r²SCAN gives AlSi3C4H (space group P-3m1, #164) an enthalpy of formation of -0.2 eV atom⁻¹.

r²SCAN predicts that Ta2Co (space group I4/mcm, #140) has a ρ of 15.23 g/cm3, an energy relative to competing phases of -39 meV per atom, a cohesive energy of 7.06 eV atom⁻¹ and a total density of states (TDOS) at EF of 0.80 per eV per atom.

r²SCAN gives VRe2 (space group P-3m1, #164) (no spin) a ρ of 16.53 g/cm3, a cohesive energy of 6.82 eV atom⁻¹ and a total density of states (TDOS) at EF of 0.859 per eV per atom.

r²SCAN predicts that U2Fe2Sn (space group P4/mbm, #127) has a net magnetic moment μ of 0.2 μB per atom.

r²SCAN gives Hf2CH (space group P3m1, #156) an enthalpy of formation of -0.8 eV atom⁻¹.

r²SCAN gives CsPtBr3 (space group Pm-3m, #221) a ρ of 6.44 g/cm3, an energy relative to competing phases of 150 meV per atom, a cohesive energy of 3.03 eV atom⁻¹ and a total density of states (TDOS) at EF of 0.20 per eV per atom.

HSE06 gives XeO2F2 (space group Fmm2, #42) a calculated minimum direct band gap of 4.68 eV.

r²SCAN gives Lu2Y2AgAu3 (space group I-4m2, #119) a net magnetic moment μ of 0.0 μB per atom.

Experimentally, CrO2 (P42/mnm) has a saturation moment per atom of 0.677 μB (extrapolated to 0 K). r2SCANh predicts that CrO2 (space group C2/m) has a net magnetic moment μ of 0.7 μB per atom.

r2SCAN+rVV10 predicts that KBiCu2O4 (space group P4/mmm, #123) has a ρ of 6.83 g/cm3 and a cohesive energy of 3.98 eV atom⁻¹.

Experiment gives Pb2SiS4 (monoclinic, P21/c) a density of 5.51 g/cm³ (calculated from X-ray cell). PBE predicts that Pb2SiS4 (space group P21) has a ρ of 4.96 g/cm3, an energy relative to competing phases of 20 meV per atom and a cohesive energy of 3.85 eV atom⁻¹.

r2SCAN+rVV10 predicts that NaAu2P3 (space group C2/c, #15) has a bulk modulus K of 64 GPa.

PBE predicts that La2MgHfO6 (space group I4/m, #87) has a net magnetic moment μ of 0.0 μB per atom.

r²SCAN gives TiV2P2S (space group P6_3/mmc, #194) a ρ of 4.35 g/cm3, an energy relative to competing phases of 71 meV per atom, a cohesive energy of 5.07 eV atom⁻¹ and a total density of states (TDOS) at EF of 0.14 per eV per atom.

Measurements on CuFeO2 (delafossite, rhombohedral, R-3m) find a saturation moment per atom of 1.25 μB (powder, in a saturating field, 8 K, pulsed-field magnetization). Measurements on CuFeO2 (R-3m) find an ordered moment of 4.4 μB (for Fe, by neutron diffraction). r2SCAN+rVV10 gives CuFeO2 (space group Pna21) a largest atom-resolved magnetic moment of 3.46 μ_B, a Js of 0.00 T and an energetic preference for ferromagnetism over the lowest-lying alternative ordering of -277 meV per magnetic atom.

r²SCAN predicts that Cs4PbO4 (space group Cmcm, #63) has a ρ of 5.45 g/cm3, an energy relative to competing phases of 92 meV per atom and a cohesive energy of 3.15 eV atom⁻¹.

PBEsol predicts that KBaTa2S6 (space group P-3m1, #164) has an atomic volume of 23 Å3/atom.

When FeVO3 (phase not stated) is measured, the saturation moment per atom is 0.03 μB (4.2 K, at 11 kG, weak net moment, vibrating coil magnetometer). r2SCAN+U predicts that FeVO3 (space group Pna2_1, #33) has a largest atom-resolved magnetic moment of 3.40 μ_B, a Js of 0.00 T and an energetic preference for ferromagnetism over the lowest-lying alternative ordering of -10 meV per magnetic atom.

r2SCAN+rVV10 predicts that Sr2MgP2 (space group P2_1/c, #14) has a ρ of 3.28 g/cm3, an energy relative to competing phases of 11 meV per atom and a cohesive energy of 3.79 eV atom⁻¹.

HSE06 predicts that Hg3SeS3 (space group P-1, #2) has a calculated bandgap energy of 2.1 eV.

r²SCAN gives NaTiH4 (space group P4/nbm, #125) a largest atom-resolved magnetic moment of 0.49 μ_B, a Js of 0.00 T and an energetic preference for ferromagnetism over the lowest-lying alternative ordering of -55.3 meV per magnetic atom.

HSE06 predicts that Cu2InAlS4 (space group I-4, #82) has a calculated bandgap energy of 2.1 eV.

r²SCAN gives ScFeCo (space group Imma, #74) a ρ of 6.20 g/cm3, an energy relative to competing phases of -8 meV per atom, a cohesive energy of 4.75 eV atom⁻¹ and a total density of states (TDOS) at EF of 0.50 per eV per atom.

r2SCAN+U predicts that FeCrF6 (space group P21/c) has an atomic volume of 12 Å3/atom.